Calculated properties

LuO3V (Pnma)
functional: r2SCAN+U
mean linear thermal expansion (100 K): 3.1 ppm/K
mean linear thermal expansion (200 K): 5.9 ppm/K
mean linear thermal expansion (300 K): 7.4 ppm/K
mean linear thermal expansion (400 K): 8.2 ppm/K
mean linear thermal expansion (500 K): 8.6 ppm/K
mean linear thermal expansion (700 K): 9.0 ppm/K

CrGe3La (P6_3/mmc)
functional: r2SCAN meta-GGA
mean linear thermal expansion (100 K): 10.9 ppm/K
mean linear thermal expansion (200 K): 14.5 ppm/K
mean linear thermal expansion (300 K): 15.4 ppm/K
mean linear thermal expansion (400 K): 15.7 ppm/K
mean linear thermal expansion (500 K): 15.9 ppm/K
mean linear thermal expansion (700 K): 16.1 ppm/K

pyrochlore lutetium stannate
functional: r2SCAN meta-GGA
mean linear thermal expansion (100 K): 5.4 ppm/K
mean linear thermal expansion (200 K): 7.9 ppm/K
mean linear thermal expansion (300 K): 9.2 ppm/K
mean linear thermal expansion (400 K): 9.8 ppm/K
mean linear thermal expansion (500 K): 10.2 ppm/K
mean linear thermal expansion (700 K): 10.6 ppm/K
experimental value: linear thermal expansion coefficient = 8.97 10⁻⁶/K (powder, 298 to 1273 K, high-temperature X-ray diffraction)

iron diarsenide (Pnnm)
functional: r2SCAN meta-GGA
mean linear thermal expansion (1000 K): 8.6 ppm/K
mean linear thermal expansion (1300 K): 8.7 ppm/K

Ti2Si (I4/mcm)
functional: r2SCAN meta-GGA
mean linear thermal expansion (100 K): 3.1 ppm/K
mean linear thermal expansion (200 K): 6.4 ppm/K
mean linear thermal expansion (300 K): 7.6 ppm/K
mean linear thermal expansion (400 K): 8.1 ppm/K
mean linear thermal expansion (500 K): 8.4 ppm/K
mean linear thermal expansion (700 K): 8.7 ppm/K

Ti2GeSi3 (Pmmn)
functional: r2SCAN meta-GGA
mean linear thermal expansion (100 K): 4.0 ppm/K
mean linear thermal expansion (200 K): 8.2 ppm/K
mean linear thermal expansion (300 K): 9.6 ppm/K
mean linear thermal expansion (400 K): 10.2 ppm/K
mean linear thermal expansion (500 K): 10.6 ppm/K
mean linear thermal expansion (700 K): 10.8 ppm/K

hexagonal gallium monophosphide
functional: r2SCAN meta-GGA
mean linear thermal expansion (100 K): 1.4 ppm/K
mean linear thermal expansion (200 K): 4.1 ppm/K
mean linear thermal expansion (300 K): 5.3 ppm/K
mean linear thermal expansion (400 K): 5.8 ppm/K
mean linear thermal expansion (500 K): 6.0 ppm/K
mean linear thermal expansion (700 K): 6.3 ppm/K
experimental value: GaP (F-43m): linear thermal expansion coefficient = 4.65 10⁻⁶/K (295 K)

Hf5Si3 (P6_3/mcm)
functional: r2SCAN meta-GGA
mean linear thermal expansion (1000 K): 7.9 ppm/K
mean linear thermal expansion (1300 K): 8.0 ppm/K